First-principles data

Formula & Symmetry & Case & Theory & Remark & Result & experiment \\
\hline
SrZn2P2 & P-3m1, No. 164 & - & HSE06@PBE & - & computed band gap 1.51 eV & optical gap 1.7 eV (an indirect gap, at an unstated temperature, from a diffuse-reflectance Tauc plot, on a powder) \\
BeCd3O4 & I-42m, No. 121 & in the BeZn3O4 lattice & r2SCAN+D3(BJ) & doubtful & mean electronic relative permittivity 4.865; long-wavelength refractive index (mean over directions) 2.206 & - \\
wurtzite ZnO & P63mc, No. 186 & +1% uniaxial deformation along [1-100], cell otherwise fixed & HISS & - & lowest optical phonon at the zone centre (negative if imaginary) 104.7 cm⁻¹ & - \\
NaLiCdO2 & C2/m & - & r²SCAN & doubtful & hole mass (harmonic mean over directions) 0.940 m_e & - \\
Pt2GeO6 & C2/m, No. 12 & - & r2SCAN+rVV10 & - & density 9.019 g/cm³; mean distance to the nearest neighbour 1.963 Å; lattice constant a 12.25 Å; lattice constant b 3.025 Å; lattice constant c 5.577 Å; β of the conventional cell 95.37 ° & - \\
HfTaVC2 & C2 & - & r2SCAN+D3(BJ) & - & volume 12.8 Å³/atom & - \\
hexagonal InFeO3 & P63/mmc & - & HSE & not the ground state & computed band gap 2.00 eV & - \\
CaAg2SiSe4 & I222, No. 23 & - & HISS & - & volume 24.6 Å³/atom & - \\
Ta2Nb2Au & C2/m, No. 12 & - & GGA-PBEsol & - & density of states within about 0.4 eV of the Fermi level 0.917 states/eV per atom; shear modulus (Hill average) 63.30 GPa; Young's modulus (Hill average) 171.7 GPa; highest zone-centre vibration of the computed cell 222.0 cm⁻¹; energy of mixing from Ta4Au and Nb4Au in the I4/m structure -1.754 meV/atom; Poisson's ratio (Hill average) 0.356 & - \\
ScCoNiB2 & I-4m2 & - & TM & - & volume 10.0 Å³/atom & - \\
CaTiSnO5 & C2/c, No. 15 & - & r2SCAN+D3(BJ)-ATM & - & formation energy -2.71 eV/atom & - \\
SrPbFeNbO6 & F-43m, No. 216 & - & PBEsol+U & not the ground state & computed band gap 1.92 eV & - \\
HfTiSe4 & C2/m & - & r²SCAN & doubtful: it includes the strain energy of another functional's geometry & formation energy -1.41 eV/atom & - \\
BVO4 & I41/amd & - & GGA-PBEsol & - & elastic Debye temperature 1045 K & - \\
Zr4Ag & I4/mmm & - & r²SCAN & - & resistivity from phonons at 300 K (in the basal plane) 54.55 μΩ cm; resistivity from phonons at 300 K (along c) 70.83 μΩ cm; electron-phonon coupling constant λ 0.628; electrons' mean free path at 300 K 3.526 nm & - \\
Co4ZrTaSi4 & Cmmm, No. 65 & (001) biaxial strain, ε = +1.6% & PET-MAD-S 1.6 (machine-learned potential) & - & lowest optical phonon at the zone centre (negative if imaginary) 71.79 cm⁻¹ & - \\